ZrP2S6 (P42/m): theory against experiment

Lattice constant a: expt.: 6.682 Å (single crystal) | calculated: DFT (r2SCAN) 6.801 Å; DFT-PBE 6.912 Å
Lattice constant c: expt.: 9.489 Å (single crystal) | calculated: DFT-PBE 9.527 Å; DFT (r2SCAN) 9.548 Å